Computed values

| Compound | Symmetry | System | Theory | Remark | Result | measured |
|---|---|---|---|---|---|---|
| MoReS4 | - | freestanding sheet | PBEsol+SOC | - | DOS within ~0.2 eV of EF 0.584 states/eV per atom | - |
| ordered Zn0.75Cd0.25F2 | No. 221 | - | PBE | - | static dielectric constant ε0 16.9 | - |
| CoPt2Ni | No. 65 | - | PBE | not the ground state | DOS within ~0.4 eV of EF 1.491 states/eV per atom; largest on-site spin moment 1.920 μ_B | - |
| LaBi2O4Cl | No. 123 | shear strain of +1.5% between the [110] and [001] directions | PBEsol | - | mean nearest-neighbour distance 2.403 Å; d_min(La–first shell) 2.473 Å; distance from La to its farthest first-shell neighbor 2.478 Å | - |
| PbSiP2 | No. 156 | - | PBEsol | doubtful: the gap is so narrow that the bands may be inverted | effective mass of electrons 0.34 m_0 | - |
| SnSi5C6 | No. 156 | - | GFN1-xTB (tight binding) | - | bulk modulus K 200 GPa | - |
| NbNi9Al2 | No. 123 | -0.75% strain applied along the [100] axis | PBEsol | - | energy relative to the unstrained structure 0.428 meV/atom; uniaxial stress σ (positive in tension) -1.341 GPa | - |
| TaW3Mo3 | Cm | -0.5% biaxial strain in the (001) plane | LDA | - | DOS within ~0.2 eV of EF 0.465 states/eV per atom | - |
| Li4AgI5 | No. 139 | - | PBEsol | - | theoretical min. direct gap 2.590 eV | - |
| ordered InP0.25Sb0.75 | No. 25 | - | PET-OMAD-S (machine-learned potential) | without LO-TO splitting | ω_max(Γ) 292 1/cm | - |
| Sn3Ge3SeS2Te3 | No. 8 | - | rev-vdW-DF2 | doubtful: it includes the strain energy of another functional's geometry | enthalpy of formation -0.33 eV/atom | - |
| HfTi3Si2Ge2 | Pm | +2% uniaxial strain along [100] | PBEsol | - | DOS within ~0.2 eV of EF 0.291 states/eV per atom; energy relative to the unstrained structure 4.351 meV/atom; uniaxial stress σ (positive in tension) 4.790 GPa | - |
| TiMoN2 | No. 164 | - | LDA | - | mass density 7.599 g/cc; mean nearest-neighbour distance 2.114 Å; a-axis lattice constant 2.810 Å; c-axis length 5.489 Å; average nearest-neighbor distance at the 6-coordinate Ti site 2.102 Å | - |
| BiTeBr | No. 62 | - | r²SCAN+D3(BJ) | - | mass density 6.841 g/cc; mean nearest-neighbour distance 3.005 Å; a-axis lattice constant 7.554 Å; unit cell dimension b 4.217 Å; c-axis length 12.69 Å; average nearest-neighbor distance at the 3-coordinate Te site 3.001 Å | BiTeBr (P3m1): density = 6.65 g/cm³ (experimental density) |
| InP | - | under biaxial strain of +2.4% in the (110) plane, other dimensions fixed | LDA | - | energy relative to the unstrained structure 14.22 meV/atom; average in-plane stress (tensile positive) 3.654 GPa | - |
| Ge7C | No. 38 | - | PBE | - | volume per atom 20.8 Å^3/atom | - |
| CrMnO4 | Cmmm | +0.8% uniaxial strain along [001] | MACE-MPA-0 (machine-learned potential) | - | energy relative to the unstrained structure 0.692 meV/atom; uniaxial stress σ (positive in tension) 2.786 GPa | - |
| TiO2 | P3121 | +0.5% uniaxial strain along [0001] | PBE | - | effective mass of electrons 1.20 m_0 | unstrained TiO2 (anatase, I41/amd): electron mass = 1 m_e (smallest effective mass, slightly oxygen-deficient) |
| GeSe2 | No. 72 | at the lattice parameters of SiSe2 | HSE06@PBE | - | theoretical electronic band gap 1.22 eV | unstrained GeSe2 (P21/c): band gap = 2.74 eV (at an unstated temperature) |
| Al3Ga3WO12 | No. 146 | - | HSE06@PBE | - | theoretical min. direct gap 4.898 eV | - |
| ScNbC2 | R-3m | -2% biaxial strain in the (11-20) plane | PBEsol | - | volume per atom 11.2 Å^3/atom | - |
| ordered Mg0.5Cd0.5Te | No. 115 | - | HSE06@PBE | - | theoretical electronic band gap 2.08 eV | - |
| 4H-SiC | - | - | PBE | - | effective mass of electrons 0.35 m_0 | electron mass = 0.36 m_e (4H, 300 K) |
| FeCo3Pd2 | No. 156 | - | PBEsol | - | volume per atom 12.1 Å^3/atom | - |
| TiSiO4 | No. 216 | - | SevenNet-0+D3(BJ) (machine-learned potential) | - | bulk modulus K 119 GPa | - |
| pyrite-type HInO2 | - | Pa-3 symmetry before optimization | PBE | doubtful: it includes the strain energy of another functional's geometry | relative energy vs. the Pmn21 polymorph 39.78 meV/atom | - |
| Y2ZnO4 | R3m | -4.5% biaxial strain in the (11-20) plane, other dimensions held | revPBE | - | theoretical electronic band gap 2.64 eV | - |
| Lu2Mn2BiO7 | No. 36 | - | PBE+U | - | enthalpy of formation -2.73 eV/atom | - |
| ordered In0.5Al0.5As0.25Sb0.75 | No. 25 | (100) in-plane biaxial strain of +1.6% | PET-OMAD-S (machine-learned potential) | - | minimum optical phonon frequency ω_min at the Γ point (imaginary modes negative) 41.68 1/cm | - |
| RuCo2NiSi8 | No. 10 | (001) in-plane biaxial strain of +0.5% | GFN1-xTB (tight binding) | - | energy relative to the unstrained structure 0.268 meV/atom; average in-plane stress (tensile positive) 0.705 GPa | - |
| ordered Sr0.5Ca0.5S | No. 166 | - | MACE-MPA-0 (machine-learned potential) | - | bulk modulus K 54 GPa | - |
| CaFe2Si4O12 | No. 5 | - | PBEsol | not the ground state; doubtful: differences from other cells or methods may come from unequal k-meshes, smearings or other settings | largest on-site spin moment 3.823 μ_B | - |